| formula | space group | system | method | remark | result | measured |
|---|---|---|---|---|---|---|
| SiGe | I-4m2 | - | PBE0@PBE | - | calculated energy gap 1.6 eV | Si0.5Ge0.5 (alloy, amorphous): optical gap 1.45 eV (film, hydrogenated a-Si,Ge:H, about 50 at.% Ge, glow discharge, Tauc plot) |
| chalcopyrite CuGaSe2 | - | - | SevenNet-l3i5 (machine-learned potential) | - | volume per atom 23 Å^3/atom | volume 21.76 Å³/atom (293 K, diffraction) |
| zinc blende GaAs | - | (1 1 0) slab, slab thickness = 4.0 Å | rev-vdW-DF2 | - | VBM depth below vacuum 5.3 eV | ionisation energy 5.47 eV ((110) face, 300 K, photoelectric threshold) |
| WMoS3Te | P3m1 | neutral Te vacancy (site 2 of 2), 36-atom cell, from the pure elements | PBEsol | doubtful: it includes the strain energy of another functional's geometry | defect formation enthalpy ΔHf 1.5 eV | - |
| Li2 O2 Pd1 | Immm | (0 1 0) slab, slab thickness = 5.7 Å | PBE | - | electron affinity 3.1 eV | - |
| B1 KCl | - | (0 0 1) slab, slab thickness = 15.6 Å | PBE0@PBE | - | calculated energy gap 7.1 eV | bulk KCl (rock salt, Fm-3m): band gap 8.7 eV (mostly low-temperature values) |
| Br6 Mg2 V1 | P-31m | substitutional Se on the Br site (Se_Br), 5.56% Se-doped | r²SCAN | - | lattice parameter a 6.616 Å; c 5.980 Å; average bond length at the dopant site (3 nearest neighbors) 2.556 Å; change in average atomic volume -0.666 % | - |
| C2 Pb1 Si1 | P3m1 | neutral vacant Pb site (Va_Pb) (site 2 of 3), calculated in a cell of 36 atoms | PBEsol | - | mean outward relaxation of the nearest neighbours around the defect -0.076 Å; largest displacement magnitude among host-lattice atoms 0.156 Å | - |